PET-OMat-S (machine-learned potential) predicts that La3Zn2Ga (Cmmm, orthorhombic) has a shear modulus (Hill average) of 21.30 GPa, a Young's modulus (Hill average) of 55.29 GPa, a Poisson's ratio (Hill average) of 0.298, a longitudinal speed of sound in a polycrystal of 3.401 km/s, a transverse speed of sound in a polycrystal of 1.825 km/s and an elastic Debye temperature of 203.0 K.
r²SCAN gives La4Au3Li (P4/mmm) a volume of 28 Å³ per atom.
HISS predicts that MgLa2SnO6 (R-3, rhombohedral) has a calculated band gap of 7.1 eV.
r²SCAN predicts that tetragonal zircon BiVO4 (I41/amd) (+4.5% uniaxial strain along [001]) has a lattice constant a of 7.199 Å, a lattice constant c of 6.744 Å, a density of 6.156 g/cm³, a mean distance to the nearest neighbour of 1.829 Å, a shortest distance from Bi to its first shell of neighbours of 2.354 Å and a longest distance from Bi to its first shell of neighbours of 2.614 Å. Measurements on unstrained BiVO4 (dreyerite, I41/amd) find a density of 6.25 g/cm³ (X-ray). Measurements on unstrained BiVO4 (I41/amd) find a = 7.303, c = 6.584 Å (diffraction).
GGA-PBEsol gives TaSb2 (I4/mmm, tetragonal) a resistivity times mean free path, ρλ (along c) of 11.00 10⁻¹⁶ Ω m².
Stillinger-Weber (force field) predicts that Zn4SSe2Te (Pmm2) (+1.2% shear strain between [100] and [010]) has a lowest optical phonon at the zone centre (negative if imaginary) of 68.86 cm⁻¹.
mTASK predicts that TlInCd2F4Cl2 (I4mm, tetragonal) has a hole mass (harmonic mean over directions) of 0.963 m_e.
HSE predicts that RuAuZn2 (P4/mmm, tetragonal) has a bulk modulus of 168 GPa.
GGA-PBEsol gives KZrPO5 (C2/c, monoclinic) (lattice fixed to that of AgZrPO5) a lowest optical phonon at the zone centre (negative if imaginary) of -32.00 cm⁻¹, a mean electronic relative permittivity of 3.487 and a long-wavelength refractive index (mean over directions) of 1.867.
SG4 predicts that BaPdInAl2 (I4mm, tetragonal) has a density of states within about 0.2 eV of the Fermi level of 0.526 states/eV per atom.
r²SCAN predicts that Sr2MgN6C6O6 (R-3, rhombohedral) has a lowest optical phonon at the zone centre (negative if imaginary) of 107.1 cm⁻¹.
HSE gives AgTaCu2 (P-6m2, hexagonal) (remark: without LO-TO splitting) a top optical phonon of 204 cm⁻¹.